Ta2MoCo (space group No. 225) was studied in PET-OMat-S (machine-learned potential), where its ΔEf equals -0.13 eV/atom. A sheet of In4TeSe2S (space group Pm) (1 layer) was studied in PBE0@PBE (remark: doubtful), where its conduction band minimum below the vacuum level equals 3.83 eV. Within PBE+D3(BJ), a sheet of WTe2 (tungsten(IV) telluride) (space group No. 31) (layer number N = 1) is found to have a WF of 4.35 eV. In experiments on WTe2 (Pmn21), the work function is 4.9 eV ((001) face, laser ARPES). Within DFT-PBEsol, a vanadium-on-molybdenum substitution in MoCoSi (space group No. 216) (1-in-8 replacement) is found to have a net spin magnetic moment per cell of 3.471 μB and a largest atomic spin magnetic moment of 0.257 μB. A sulfur-on-nitrogen substitution (site 3 of 4) in WMoN2 (space group No. 156) (1-in-16 replacement) was studied in DFT-PBEsol, where its a-axis length equals 5.725 Å, its c-axis length equals 5.730 Å, its average of the 6 shortest interatomic distances from the doping site equals 2.351 Å and its atomic volume change ΔΩ/Ω0 equals 2.670 %. Within PBE+D3, a neutral sulfur-site vacancy in a sheet of In2SeS (36-atom supercell) (remark: doubtful) is found to have a conduction band minimum below the vacuum level of 4.76 eV. Within PBE+D3, a neutral phosphorus-on-arsenic antisite (site 1 of 2) in Al5P2As3 (space group No. 44) (30-atom host supercell, chemical potentials taken from the elemental phases) (remark: doubtful: it includes the strain energy of another functional's geometry) is found to have a defect formation energy of -0.33 eV. AlInGaTe2S2 (space group No. 6) was studied in PET-OMat-S (machine-learned potential), where its θD from elastic constants equals 155.6 K. A sheet of WMoO6 (space group Pm) (1 layer) was studied in DFT (LDA) (remark: doubtful), where its ionisation energy equals 8.96 eV. Within GFN1-xTB (tight binding), a neutral sulfur-site vacancy in MoSSe (space group No. 187) (24-atom supercell) (remark: doubtful: it relaxed to a cell whose proportions differ from the given one's by over 8%) is found to have a calculated highest occupied to lowest unoccupied eigenvalue gap of 0.194 eV. Within HSE03, the (11-20) surface of VSe (space group P63/mmc) (7.3 Å film) (remark: not the ground state) is found to have a total magnetic moment per atom of 1.25 μB per atom. Within DFT-PBE, a neutral gold-site vacancy in AuCu2 (space group No. 164) (27-site supercell, μ_Cu at the Cu-rich limit) is found to have a defect formation energy of 0.52 eV.